Simulation summary

cubic La2TiFeO6 (space group Fm-3m) by DFT-PBEsol (remark: doubtful: it includes the strain energy of another functional's geometry) -> enthalpy of formation -2.9 eV atom⁻¹
trigonal Bi3Te2Se (space group P-3m1), constrained to the Bi3Te2S lattice by PBE+D3(BJ) -> average nearest-neighbor distance 3.020 Å, mean distance between the selenium site and the 3 closest atoms 2.882 Å
rock-salt stannous sulfide (space group Fm-3m) by DFT (LDA) -> Hill shear modulus 37.35 GPa, Hill-averaged Young's modulus 93.78 GPa, elastic modulus C11 163.6 GPa, elastic modulus C12 14.04 GPa, elastic modulus C44 22.54 GPa, polycrystalline Poisson's ratio ν (Hill average) 0.255 [experiment: SnS (Pnma): shear modulus 14.5 GPa (ultrasonic pulse echo), Young's modulus 39.6 GPa (ultrasonic pulse echo), Poisson's ratio 0.37 (ultrasonic pulse echo)]
Sn2SiTe4Se2, 2D sheet by DFT (LDA) (remark: doubtful: it includes the strain energy of another functional's geometry) -> enthalpy of formation 0.0 eV atom⁻¹
beta′-AuZn by SCAN -> electronic density of states near the Fermi level (within about 0.2 eV) 0.221 states/eV per atom, avg. Fermi velocity vF 15.40 10⁵ m/s
trigonal HgZnTe2 (space group P3m1) by rev-vdW-DF2 (remark: without LO-TO splitting) -> ω_max(Γ) 199 cm⁻¹
hexagonal TiNbAlC (space group P-6m2), ε = +3% along [0001], all other strain components zero by RPBE -> electronic density of states near the Fermi level (within about 0.2 eV) 0.350 states/eV per atom
cristobalite-type boron arsenate, biaxially strained by +1% in the (110) plane by DFT-PBEsol -> calculated band gap Eg 4.4 eV
LaIrGe3 (space group I4mm) by DFT (LDA) -> electronic density of states near the Fermi level (within about 0.2 eV) 0.305 states/eV per atom
trigonal In2Al4AsPSb4 (space group P3m1), constrained to the Ga2Al4AsPSb4 lattice by WC -> calculated band gap Eg 0.0 eV
monoclinic lanthanum orthotantalate, ε_[010] = +0.5%, uniaxial by DFT (LDA) -> mean atomic volume 13 Å³ per atom [experiment: unstrained LaTaO4 (P21/c): volume 13.58 Å³/atom (diffraction)]
tetragonal AsF5 (arsenic(V) fluoride) (space group I4/m), 1.5 GPa by DFT (LDA) -> calculated min. direct gap 3.665 eV
cubic barium zirconium oxide (space group Pm-3m), starting from the Amm2 structure by DFT-PBE -> bulk elastic modulus 148 GPa
tetragonal PbSrHf2O6 (space group P4/mmm) by MACE-MPA-0 (machine-learned potential) (remark: without LO-TO splitting) -> ω_max(Γ) 769 cm⁻¹
orthorhombic ZrSi2O6 (space group C222), biaxially strained by +3% in the (010) plane by DFT-PBE -> longest O–neighbour distance in the first coordination sphere 1.648 Å, strain along the (010) plane normal -3.637 %
monoclinic CoNi2RuSi4 (space group Pm), 6 GPa by DFT-r2SCAN -> electronic density of states near the Fermi level (within about 0.2 eV) 0.282 states/eV per atom, spin polarization near EF -25.31 %, maximum spin magnetic moment on a single atom 0.634 Bohr magnetons
wurtz-stannite MgCu2SiSe4, ε_[100] = -3%, uniaxial by DFT-PBEsol -> hole effective mass (harmonic mean over directions) 0.373 m_e, strain energy Es 4.168 meV per atom, stress along the uniaxial loading direction (positive for tension) -1.992 GPa
trigonal Ga2AlAs3 (space group P3m1) by DFT-PBE -> hole effective mass (harmonic mean over directions) 0.108 m_e
tetragonal MgHg2ZnSe4 (space group I-42m) by DFT-PBE -> electron band mass 0.05 m_e
rhombohedral InBP2 (space group R3m) by PBEsol+D3(BJ) -> enthalpy of formation 0.1 eV atom⁻¹
orthorhombic CdHgZnTe3 (space group Imm2), biaxially strained by -3% in the (001) plane by DFT-PBEsol (remark: doubtful: the gap is so narrow that the bands may be inverted) -> hole effective mass (harmonic mean over directions) 0.064 m_e
luzonite-type In3GaAs4 (space group P-43m) by DFT (LDA) -> cell length a 5.931 Å, density 5.683 g/cm3, average nearest-neighbor distance 2.516 Å
cubic TiNi2Ag (space group Fm-3m) by MACE-MPA-0 (machine-learned potential) (remark: without LO-TO splitting) -> ω_max(Γ) 200 cm⁻¹
trigonal Cs4RhPtF12 (space group P-3m1) by DFT-PBE -> Hill shear modulus 6.28 GPa, Hill-averaged Young's modulus 16.59 GPa, elastic modulus C11 34.03 GPa, elastic modulus C12 14.34 GPa, elastic modulus C13 8.31 GPa, elastic modulus C33 17.96 GPa
orthorhombic La2CoO4 (space group Cmce), Cmca starting structure by DFT-PBEsol -> maximum spin magnetic moment on a single atom 1.458 Bohr magnetons, total energy with respect to the I4/mmm structure -2.07 meV per atom [experiment: ordered moment 2.9 μB (for Co)]
In2GaSb3 (space group P3m1) by DFT-r2SCAN -> Debye characteristic temperature from elastic data 219.1 K
tetragonal Li2TiSiO5 (lithium titanosilicate) (space group P4/nmm), biaxially strained by +1.5% in the (001) plane by DFT-r2SCAN -> electron band mass 2.43 m_e
WMo3Se8 (space group P-6m2), +4.5% shear strain between [0001] and [11-20] by PBE0 -> calculated band gap Eg 1.8 eV
orthorhombic Sn2Si5Ge7 (space group Imm2), 48% unlike-species pairs, Imm2 ordering by PET-OMAD-S (machine-learned potential) -> energy relative to the Imm2 ordering with 29% unlike pairs -3.622 meV per atom
trigonal dilithium hexafluorozirconate, biaxially strained by +1% in the (0001) plane by DFT-PBEsol (remark: without LO-TO splitting) -> ω_max(Γ) 568 cm⁻¹
W2Se3S, 2D sheet, +1.2% in-plane biaxial strain by PET-OMAD-S (machine-learned potential) -> strain energy Es 4.333 meV per atom, average in-plane stress σ2D (+ tensile, − compressive) 1.848 N/m
tetragonal Pb2NbTiO6 (space group P4/mmm), ε_[110] = +1%, uniaxial by MACE-MPA-0 (machine-learned potential) -> strain energy Es 0.691 meV per atom, stress along the uniaxial loading direction (positive for tension) 1.677 GPa